Calculated properties

We ran LDA on tetragonal Ti2AgCu [#99] and found that its calculated energy band gap is 0.00 eV.
We ran HSE06@PBE on an isolated sheet of orpiment (As2S3) [#14] (thickness 1 layer) and found that its calculated energy band gap is 3.18 eV. As measured, bulk As2S3 (monoclinic, P21/c) has a band gap of 2.5 eV.
When the (11-20) surface of BeGeAs2 [R3m] (9.7 Å film) is calculated with PBEsol, the calculated energy band gap is 0.23 eV.
We ran PBEsol on tetragonal NbAs [#109] and found that its calculated energy band gap is 0.00 eV. Experimentally, NbAs (I41md) has a band gap of 0 eV (a metal, no gap).